1. ordered Ta1.5Nb0.5HfC3 [P3m1, trigonal]: PET-OMAD-S (machine-learned potential) (remark: without LO-TO splitting) highest Γ-point phonon frequency 696 1/cm
2. PdNiAs [P-62m]: PET-OMat-S (machine-learned potential) highest zone-center phonon frequency of the computed cell 235.8 1/cm
3. CuZn2AlTe4 [I-42m, tetragonal]: DD-PBE0 theoretical E_gap 1.9 eV
4. orthorhombic Li2NiO2: GGA-PBEsol volume 9 Å^3/atom [expt.: volume = 9.39 Å³/atom (diffraction)]